Simulation summary

| formula | space group | functional | remark | result | experiment |
|---|---|---|---|---|---|
| beta-Ga2O3 | C2/m | BLYP | - | isotropic modulus of rigidity 65.5 GPa; Young's modulus of a randomly oriented polycrystal 171 GPa; effective isotropic Poisson ratio 0.305; elastic tensor component C11 202 GPa; elastic tensor component C12 106 GPa; elastic tensor component C13 102 GPa | shear modulus 88 GPa (β, single crystal), Young's modulus 209.3 GPa (single crystal, resonant ultrasound spectroscopy), Poisson's ratio 0.295 (β, single crystal) |
| titanium sulfide (TiS3) | P21/m | B3LYP | it relaxed far from the starting structure; the highest of several in any direction | zone-center LO phonon frequency 573 cm⁻¹ | - |
| manganese niobium oxide (Mn4Nb2O9) | P-3c1 | r2SCAN+D4, with HSE06's ε∞ | - | static dielectric constant 18.6 | static permittivity 16 (ordered corundum-type, ceramic, at microwave frequencies) |
| tetragonal CeC2 | - | AM05 | - | net magnetic moment μ 0.00 μB per atom | - |
| gadolinium rhodium silicide (GdRh2Si2) | I4/mmm | RPBE | - | spin moment at the Gd site 7.02 μ_B | - |
| CsCl-type ZrRu | - | r2SCAN+rVV10 | - | average volume per atom 17.2 Å^3/atom | volume 17.16 Å³/atom (diffraction) |
| MnP-type IrSi | - | r²SCAN | - | binding energy per atom relative to free atoms 6.61 eV per atom | - |
| Cs2AgBiCl6 double perovskite | - | r²SCAN | - | binding energy per atom relative to free atoms 3.02 eV per atom | - |
| Hg3AsS4Cl | P63mc | PBE | - | unit-cell parameter a 7.557 Å; c 10.001 Å | a = 7.451, c = 9.003 Å (hexagonal) |
| B1 MnO | - | r2SCAN+U | - | E_form -1.97 eV per atom | formation enthalpy -1.995 eV/atom (298 K) |
| huntite-type YAl3(BO3)4 | - | RPBE | - | average volume per atom 9.5 Å^3/atom | volume 9.02 Å³/atom (diffraction) |
| CsCl-type TiCo | - | revPBE+D3 | - | bulk modulus B 183 GPa | bulk modulus 154 GPa |